DFT results

| Crystal | Space group | System | experimental value | Theory | Remark | Electron effective mass [m0] |
|---|---|---|---|---|---|---|
| cubic Na4Br3Cl | No. 221 | - | - | GGA-PBEsol | - | 0.33 |
| tetragonal Mg2ZnO3 | No. 139 | biaxially strained by +2.25% in the (001) plane | - | GGA-PBEsol | - | 0.28 |
| trigonal GaBNP | No. 156 | biaxially strained by +3.6% in the (0001) plane | - | GGA-PBE | doubtful: the gap is so narrow that the bands may be inverted | 0.20 |
| cassiterite (SnO2) | - | biaxially strained by +0.75% in the (001) plane | unstrained SnO2 (P42/mnm): electron mass = 0.3 m_e (density-of-states) | mBJ | - | 0.29 |
| calcite-type MgCO3 | - | - | - | GLLB-SC | - | 2.10 |
| rhombohedral Ge2STe | No. 160 | biaxially strained by +0.5% in the (0001) plane | - | rev-vdW-DF2 | - | 0.34 |
| trigonal ZnSiN2 | No. 156 | - | - | PBEsol+U | - | 0.27 |
| AlBAs2 | P-4m2 | +1% biaxial strain in the (001) plane | - | WC | - | 0.50 |
| YAlN2 | P3m1 | - | - | DFT-LDA | - | 0.25 |
| 3C-SiC | No. 216 | P = 20 GPa | SiC (zincblende, F-43m) at ambient pressure: electron mass = 0.31 m_e | SCAN | - | 0.28 |
| cubic NaLi7Se4 | No. 215 | - | - | DFT-LDA | - | 0.38 |
| T2-MgAl2C2 | - | biaxially strained by +0.8% in the (11-20) plane | - | SCAN | - | 0.36 |
| rock-salt KCl | Fm-3m | - | electron mass = 0.922 m_e (polaron mass, cyclotron resonance) | PBE+D3(BJ) | - | 0.45 |
| antifluorite Li2Se | No. 225 | - | - | GLLB-SC | - | 0.39 |
| K4BeSb2 | R-3m | - | - | SCAN | - | 0.27 |
| cristobalite-type BAsO4 | No. 82 | P = 2.5 GPa | - | vdW-DF-cx | - | 0.81 |
| zincblende BP | - | shear strain of +2.25% between the [110] and [001] directions | unstrained BP (zincblende, F-43m): electron mass = 0.67 m_e (300 K) | r2SCAN+D4 | doubtful | 0.31 |
| NaN3 | R-3m | at 10 GPa | - | PBEsol+D3(BJ) | - | 1.27 |
| trigonal CaZn2As2 | No. 164 | at the lattice parameters of CaZn2P2 | - | DFT-LDA | doubtful | 0.30 |
| alpha-NaCoO2 | - | (0001) biaxial strain, ε∥ = +1%, ε⊥ = 0 | - | DFT-LDA | - | 1.05 |
| Li3Sb | Fm-3m | -1.6% uniaxial strain along [110] | - | GGA-PBE | doubtful: the result may have an error that comes from the set-up or the analysis | 0.37 |
| trigonal CaZn2P2 | No. 164 | - | - | GGA-PBEsol | - | 0.33 |
| rhombohedral AlH3 | No. 167 | P = 15 GPa | - | GGA-PBEsol | - | 0.33 |
| cubic KTaO3 | - | biaxially strained by -1.2% in the (001) plane | KTaO3 (Pm-3m): electron mass = 0.5 m_e (density-of-states, degenerate n-type, Schottky barrier tunnelling) | r²SCAN | - | 0.41 |
| cubic BAs | - | (001) biaxial strain, ε∥ = +3%, ε⊥ = 0 | - | WC | - | 0.30 |
| rock-salt AgCl | Fm-3m | at 2 GPa | AgCl (Fm-3m) at ambient pressure: electron mass = 0.43 m_e (polaron) | DFT-LDA | - | 0.25 |
| rock-salt NaBr | Fm-3m | -0.5% biaxial strain in the (110) plane | - | WC | - | 0.31 |
| tetragonal GaAl2N3 | No. 139 | biaxially strained by -0.75% in the (100) plane | - | DFT-LDA | - | 0.47 |
| defect chalcopyrite CdGa2Se4 | No. 82 | - | electron mass = 0.14 m_e (single crystal, 13 K, analysis of measured exciton spectra) | GGA-PBEsol | - | 0.13 |
| hexagonal LiIS3 | No. 173 | - | - | PBEsol+D3 | - | 0.64 |
| ZnTe | F-43m | +0.5% biaxial strain in the (001) plane | unstrained ZnTe (cubic, F-43m): electron mass = 0.122 m_e | GGA-PBEsol | - | 0.08 |
| trigonal GaAlN2 | No. 156 | biaxially strained by +1% in the (11-20) plane | - | PBE+D3 | - | 0.23 |